DFT results

γ-Ge3N4 in Fd-3m was studied in DFT-LDA, where its calculated widest gap near the Fermi level equals 2.057 eV and its calculated gap between filled and empty levels equals 2.057 eV. Within r²SCAN, a neutral S vacancy (site 1 of 3) in Zn5S3Se2 in Cm (30-atom cell) is found to have a calculated widest gap near the Fermi level of 2.083 eV and a calculated gap between filled and empty levels of 2.083 eV. Within GGA-PBEsol, an In_Al center (next to 3 As and 1 Sb) in Al₄GaAs₃Sb₂ in No. 8 (substituted fraction x = 1/12) is found to have a calculated widest gap near the Fermi level of 0.733 eV and a calculated gap between filled and empty levels of 0.733 eV. Within HSE03, an Oᵢ[0] center in hafnium zirconium sulfide HfZrS₄ in No. 164 (+1.5% biaxial strain in the (0001) plane, 24-atom supercell) is found to have a calculated widest gap near the Fermi level of 1.378 eV and a calculated gap between filled and empty levels of 1.378 eV. A Bi_Te center (site 2 of 3) in Mg₄STe₃ in No. 156 (substituted fraction x = 1/12) was studied in HSE (remark: doubtful: the cells may be in different spin or electronic states, so their differences needn't come from the stated change), where its calculated widest gap near the Fermi level equals 1.444 eV, its net spin moment of the cell equals 0.000 μB and its largest spin moment on one atom equals 0.000 μB. Within PBE0@PBE, Hf3Zr3N4O6 in Cm is found to have a calculated widest gap near the Fermi level of 5.023 eV and a calculated gap between filled and empty levels of 5.023 eV. A Te_Sb center (site 3 of 3) in Al₄PSb₃ in No. 8 (Te doping level: 16.7%) was studied in SCAN, where its calculated widest gap near the Fermi level equals 0.801 eV and its calculated gap between filled and empty levels equals 0.000 eV. Within GGA-PBEsol, an In_Sc[0] center in scandium indium nitride ScInN₂ in No. 123 (supercell of 32 atoms) is found to have a calculated widest gap near the Fermi level of 0.578 eV and a calculated gap between filled and empty levels of 0.578 eV. rock-salt MgSe in Fm-3m was studied in AM05, where its calculated widest gap near the Fermi level equals 1.750 eV and its calculated gap between filled and empty levels equals 1.750 eV. Experiment gives MgSe (zinc blende, F-43m) a band gap of 4.05 eV (300 K). Within HSE06@PBE, ZnCd₂S₂Se in No. 156 is found to have a calculated widest gap near the Fermi level of 1.589 eV and a calculated gap between filled and empty levels of 1.589 eV. Within PBE0@PBE, a Ge_Si center (next to 3 Si and 1 Sn) in tin silicide SnSi₃ in No. 160 (substituted fraction x = 1/21) is found to have a calculated widest gap near the Fermi level of 1.269 eV and a calculated gap between filled and empty levels of 1.269 eV. Within r²SCAN, the sodium copper selenide NaCuSe in No. 129 is found to have a calculated widest gap near the Fermi level of 0.606 eV and a calculated gap between filled and empty levels of 0.606 eV. Within PBE0, Bi2VAsO8 in C2 is found to have a calculated widest gap near the Fermi level of 4.352 eV and a calculated gap between filled and empty levels of 4.352 eV. Within r²SCAN, Al substituting for Si (site 3 of 6) in SiGe in Pm (1 in 12) is found to have a calculated widest gap near the Fermi level of 0.599 eV and a calculated gap between filled and empty levels of 0.000 eV. Experiment gives Si0.5Ge0.5 (alloy, amorphous) an optical gap of 1.45 eV (film, hydrogenated a-Si,Ge:H, about 50 at.% Ge, glow discharge, Tauc plot). Within HSE06@PBE, a Fᵢ[0] center in calcium lead fluoride Ca₃PbF₈ in No. 123 (supercell of 24 atoms) is found to have a calculated widest gap near the Fermi level of 4.875 eV, a calculated gap between filled and empty levels of 1.052 eV, a net spin moment of the cell of 0.988 μB and a largest spin moment on one atom of 0.282 μB. A Liᵢ[0] center in SnSiGe₂ in No. 6 (supercell of 24 atoms) was studied in r²SCAN, where its calculated widest gap near the Fermi level equals 0.259 eV and its calculated gap between filled and empty levels equals 0.000 eV. Within PBE0@PBE, Ga₂TeSe in No. 187 is found to have a calculated widest gap near the Fermi level of 1.410 eV and a calculated gap between filled and empty levels of 1.410 eV. When GaTe0.5Se0.5 (alloy, monoclinic, C2/m) is measured, the band gap is 1.8 eV (nanostructure, photoluminescence). Within HSEsol, the strontium zirconium tin oxide Sr₂ZrSnO₆ in No. 87 is found to have a calculated widest gap near the Fermi level of 5.797 eV and a calculated gap between filled and empty levels of 5.797 eV. Zn₂CdS₂Se in No. 44 was studied in HSE06@PBE, where its calculated widest gap near the Fermi level equals 2.246 eV and its calculated gap between filled and empty levels equals 2.246 eV. A Sn_Si[0] center (site 2 of 2) in Sn₃GeSi₂N₈ in No. 6 (supercell of 28 atoms) was studied in HSE06@PBE, where its calculated widest gap near the Fermi level equals 2.352 eV and its calculated gap between filled and empty levels equals 2.352 eV. A Ti_Hf center in hafnium tin sulfide HfSnS₄ in No. 164 (substituted fraction x = 1/4) was studied in r2SCAN+D3(BJ), where its calculated widest gap near the Fermi level equals 1.032 eV and its calculated gap between filled and empty levels equals 1.032 eV. MgGeN₂ in No. 166 was studied in GGA-PBEsol, where its calculated widest gap near the Fermi level equals 2.364 eV and its calculated gap between filled and empty levels equals 2.364 eV. Experiment gives MgGeN2 (Pna21) a band gap of 4.28 eV (film, optical transmittance). BaSrS2O6 in Pm was studied in HSE, where its calculated widest gap near the Fermi level equals 5.944 eV and its calculated gap between filled and empty levels equals 5.944 eV. Within PBE0, ZnSiO₃ in No. 44 is found to have a calculated widest gap near the Fermi level of 4.869 eV and a calculated gap between filled and empty levels of 4.869 eV. A Sb_Ga[0] center in Ga₂In₂P₃Sb in No. 35 (supercell of 32 atoms) was studied in optB88-vdW, where its calculated widest gap near the Fermi level equals 0.337 eV and its calculated gap between filled and empty levels equals 0.337 eV. Within LAK, a Na_K center (10-fold site) in potassium mercury phosphide K₄HgP₂ in No. 166 (substituted fraction x = 1/16) is found to have a calculated widest gap near the Fermi level of 1.359 eV and a calculated gap between filled and empty levels of 1.359 eV. Within PBE0@PBE, a Ge_Si[0] center (site 4 of 5) in SnGeSi₁₄ in No. 111 (supercell of 32 atoms) is found to have a calculated widest gap near the Fermi level of 1.444 eV and a calculated gap between filled and empty levels of 1.444 eV. Within HSE06+D3(BJ), Cd3Hg2ZnTe6 in P3m1 is found to have a calculated widest gap near the Fermi level of 0.792 eV and a calculated gap between filled and empty levels of 0.792 eV. A V_O[0] center in zirconium oxide ZrO₂ in No. 137 (supercell of 24 atoms) was studied in GGA-PBE, where its calculated widest gap near the Fermi level equals 2.733 eV and its calculated gap between filled and empty levels equals 1.070 eV. In the lab, undoped ZrO2 (tetragonal, P42/nmc) shows a band gap of 5.8 eV. Cs2LiInCl4 in P4mm was studied in r2SCAN0, where its calculated widest gap near the Fermi level equals 4.739 eV and its calculated gap between filled and empty levels equals 4.739 eV. Within B3LYP, BaTiSi3O9 in P-6c2 is found to have a calculated widest gap near the Fermi level of 5.341 eV and a calculated gap between filled and empty levels of 5.341 eV. A N_O center (next to 2 Si) in TiSi₂O₆ in No. 21 (N doping level: 4.17%) was studied in PBE0+D3(BJ)-ATM (remark: doubtful), where its calculated widest gap near the Fermi level equals 3.397 eV.